CaCuP [P63/mmc] by r²SCAN => magnetic moment 0.00 μB per atom
ThOsBN [P4/nmm] by r²SCAN => calculated density 13.33 g/cm^3, formation energy ΔE_cp relative to the most competing phases 47 meV/atom, atomization energy per atom 7.26 eV per atom, electronic density of states at the Fermi level N(E_F) 0.26 per eV per atom
Sr5Al5Si3H2 [R3m] by isotropic Eliashberg theory in r²SCAN => T_c obtained from the isotropic Eliashberg equations with the r²SCAN functional 1.1 K
KLiTe [P63/mmc] by r²SCAN+rVV10 => cell volume per atom 30.5 Å³ per atom; vs lab value: KLiTe (P4/nmm): volume = 30.12 Å³/atom (diffraction)
Sc3Zr2Si3 [P63/mcm] by r²SCAN => enthalpy of formation -0.79 eV per atom
Mg2WRe2O12 [Pbcn] by r²SCAN => magnetic moment 0.00 μB per atom
ZrTe5 [Cmcm] by optB86b-vdW => enthalpy of formation -0.49 eV per atom
NaSbIF3 [P-1] by r²SCAN => cell volume per atom 20.5 Å³ per atom
rocksalt yttrium monotelluride [Fm-3m] by r²SCAN+rVV10 => enthalpy of formation -1.54 eV per atom
Li6SrCa2O6 [R-3] by r²SCAN => cell volume per atom 10.9 Å³ per atom
CsVTeO6 [Ima2] by r²SCAN => cell volume per atom 14.3 Å³ per atom
Al3PS3 [Pmm2] by a calculation of effective masses (r²SCAN on HSE06's structure, without spin-orbit coupling) => averaged hole mass from the r2SCAN meta-GGA 1.37 m_e, electron density-of-states effective mass 0.47 m_e, lightest principal electron mass 0.22 m_e, heaviest principal electron mass 0.80 m_e, energy of the next band above the CBM at the same k-point, relative to the CBM 0.97 eV, hole density-of-states effective mass 4.13 m_e
PtB (platinum monoboride) [P63/mmc] by r²SCAN, for the best-conducting or the mean polarisation => lowest plasmon energy (best-conducting or mean polarization) 22.87 eV
MgGa2Se4 (magnesium gallium selenide) [P-3m1] by r²SCAN+rVV10 with independent particles and HSE06's gap, at long wavelengths => static birefringence Δn (IPA) 0.118, independent-particle refractive index in the long-wavelength limit 2.54; vs lab value: MgGa2Se4 (I-4): size of the birefringence = 0.048 (at 546 nm, polarizing microscope with Berek compensator)
Cu3TaPdTe4 [Cm] by HSE => theoretical E_g (direct) 0.59 eV
BaPt [P63/mmc] by r²SCAN, from the optical spectrum => Drude plasma energy ħω_p 2.41 eV
Li2MoO3S [Pmn21] by r²SCAN+rVV10 => calculated density 2.80 g/cm^3, formation energy ΔE_cp relative to the most competing phases 122 meV/atom, atomization energy per atom 4.90 eV per atom
BaThN2 [P63/mmc] by r²SCAN+rVV10 => enthalpy of formation -1.49 eV per atom
Li2PbSn2 [P4/mmm] by r²SCAN => magnetic moment 0.00 μB per atom
HfZrIr [Fmmm] by r²SCAN+rVV10 => theoretical VBM–CBM gap 0.00 eV
CrSI [F-43m] by r²SCAN+rVV10 => theoretical VBM–CBM gap 1.16 eV
CaCO3 (calcium carbonate) [R32] by r²SCAN, for one domain at 0 K => absolute c-axis piezoelectric strain coefficient d_33 0.0 pC/N
Rb2TeI6 [Fm-3m] by r²SCAN+rVV10 => m_h* along the heaviest direction 1.20 m_e, energy separation to the next band at the valence band maximum 0.00 eV, minimum energy separation to the next conduction band for states near the CBM 1.36 eV, smallest energy separation to the next band among states near the valence band maximum 0.00 eV, energy separation between the CBM and the opposite-spin conduction band edge 0.00 eV, magnitude of the exchange splitting of the valence band edge 0.00 eV
LiAlSi2S6 [Cc], temperature: 300 by Boltzmann equation in PET-MAD, on a structure that the potential relaxed and DFT didn't => proportion of lattice thermal conductivity due to interband phonon tunnelling at 300 K (Boltzmann transport, machine-learned interatomic potential) 22 %, 4-phonon scattering normalised by total scattering for heat-transporting modes at 300 K (phonon Boltzmann equation, MLFF) 27 %, Λ_50 at 300 K (phonon BTE, MLIP) 14.4 nm
Pd4CuInSi [P4/mmm] by phonons alone in PBEsol, at 300 K => electron mean free path at 300 K 25.2 nm
KH (potassium hydride) [Pm-3m] by HSE06+D3 => cell volume per atom 17.6 Å³ per atom; vs lab value: KH (Fm-3m): volume = 23.15 Å³/atom (diffraction)
Li3TaS4 [I-42m] by r²SCAN => enthalpy of formation -1.37 eV per atom
ordered Ga0.5Al0.5Cl2 [Pnma] by r²SCAN+D4 => theoretical VBM–CBM gap 4.58 eV
ordered HgWTe0.5Se1.5 [P3m1] by r²SCAN+rVV10 => static relative permittivity 15.2
CuAsCl [P-3m1] by r²SCAN => magnetic moment 0.00 μB per atom
IBr2Cl [P21/m] by r²SCAN => V_zz(I) 186.61 10²¹ V/m², iodine quadrupole asymmetry parameter 0.10, highest ¹²⁷I NQR frequency 929.3 MHz
Na2BaMg(PO4)2 [P-3m1] by HSE06, of the electrons alone, at long wavelengths => linear birefringence 0.004, RI 1.616